Calculated properties

| Formula | Symmetry | System | Functional | Remark | Result | lab value |
|---|---|---|---|---|---|---|
| Ga2O3 | Ia-3 | - | PBE | - | volume per atom 10.4 Å3/atom | Ga2O3 (C2/m): volume = 10.44 Å³/atom (273 K, diffraction) |
| La5Mn3In2 | I213 | - | PBE | - | volume per atom 27.7 Å3/atom | - |
| CdMg4S3Se2 | R3m | - | HSE03 | - | calculated Eg (direct) 2.975 eV | - |
| Au3CuSn2 | Immm | - | r2SCAN | - | density of states within about 0.2 eV of the Fermi energy 0.313 states/eV per atom | - |
| Li2BiNbO6 | R-3 | +1% isotropic strain within the (0001) plane | PBE | - | me* 0.72 m_e | - |
| 4H-Ag | P63/mmc | P63/mmc before relaxation | PBEsol | doubtful | average band velocity magnitude at EF 13.63 10⁵ m/s | - |
| CdI2-type MgCl2 | - | +1.5% isotropic strain within the (0001) plane | rVV10 | - | me* 0.36 m_e | - |
| WMo | Cmme | (010)-plane biaxial strain: +2%, cell clamped out of plane | MACE-MPA-0 (machine-learned potential) | - | energy relative to the unstrained structure 27.64 meV/atom; average in-plane stress (tensile positive) 13.03 GPa | - |
| Ru11Mo | Pmm2 | +3% uniaxial strain along [100] | PBE | - | density of states within about 0.4 eV of the Fermi energy 0.881 states/eV per atom; energy relative to the unstrained structure 15.74 meV/atom; σ_uniaxial (tensile > 0) 11.80 GPa | - |
| Cs2InPBr6 | P4/mmm | - | r2SCAN | doubtful | density of states within about 0.2 eV of the Fermi energy 0.151 states/eV per atom | - |
| LuTa3O9 | P21/m | -2.25% isotropic strain within the (100) plane | r2SCAN | - | energy relative to the unstrained structure 13.52 meV/atom; average in-plane stress (tensile positive) -7.666 GPa | - |
| Mg2SiO4 | Pbam | - | PBEsol | - | volume per atom 8.8 Å3/atom | Mg2SiO4 (Pnma): volume = 10.37 Å³/atom (diffraction) |
| AlAs | Pa-3 | - | PBE | - | volume per atom 21.6 Å3/atom | AlAs (F-43m): volume = 22.67 Å³/atom (diffraction) |
| K5NaSe3 | P-62m | - | SevenNet-l3i5 (machine-learned potential) | - | volume per atom 37.7 Å3/atom | - |
| Pb2SiGe3 | P3m1 | (0001)-plane biaxial strain: +3%, cell clamped out of plane | PBE | doubtful | energy relative to the unstrained structure 14.57 meV/atom | - |
| GaH2F | P4/mmm | - | r2SCAN | - | E_form -0.74 eV/atom | - |